Computed values

TaNbTiN3 (space group Amm2) by WC => density of states within about 0.2 eV of the Fermi energy 0.499 states/eV per atom
La1 Nb2 O8 Y1 (space group #5) by DFT (PBE) (remark: without LO-TO splitting) => ω_max(Γ) 782 cm⁻¹
η2-AlCu (space group #12), initial structure: C2/m by DFT (PBEsol) => density 5.511 g/cc, mean nearest-neighbor separation 2.447 Å, a-axis length 11.96 Å, lattice parameter b 4.058 Å, lattice constant c 6.833 Å, lattice parameter β (conventional cell) 124.7 deg [measured: density = 5.31 g/cm³ (η)]
Au1 Ga2 Li1 (space group #225) by MS2 => calculated band gap 0.00 eV
Mg8 S4 Se3 Te1 (space group #156), +1.5% biaxial strain parallel to (0001) by PET-OMat-S+D3(BJ) (machine-learned potential) => strain energy E_s 3.008 meV/atom, average in-plane stress (tensile positive) 1.257 GPa
Co8 Mo1 Nb2 Ta1 (space group #160) by DFT (PBE) (remark: doubtful: it includes the strain energy of another functional's geometry) => E_f -0.10 eV atom⁻¹
Ga2 Se1 Te1 (space group #156), -0.8% biaxial strain parallel to (0001) by HSE06@PBE => calculated lowest direct bandgap 1.095 eV [measured: GaTe0.5Se0.5 (alloy, monoclinic, C2/m): band gap = 1.8 eV (nanostructure, photoluminescence)]
Al2 As3 Ga1 (space group #44) by DFT (PBEsol) => compression modulus 71 GPa
Al4P2AsSb (space group Pmm2) by DFT (LDA) (remark: doubtful) => directionally averaged hole effective mass (harmonic mean) 0.359 mₑ
Pb3 Si5 (space group #25), -1% biaxial strain parallel to (001) by DFT (r2SCAN) => density of states within about 0.2 eV of the Fermi energy 0.220 states/eV per atom, average in-plane stress (tensile positive) -0.786 GPa
As1 Ca1 Cl1 Sr1 (space group #47) by DFT (PBEsol) (remark: doubtful: the gap is so narrow that the bands may be crossed or inverted) => calculated lowest direct bandgap 0.027 eV
L12 Ag3Au (space group Pm-3m) by DFT (LDA) => density of states within about 0.2 eV of the Fermi energy 0.308 states/eV per atom, avg. Fermi velocity v_F 10.68 10⁵ m/s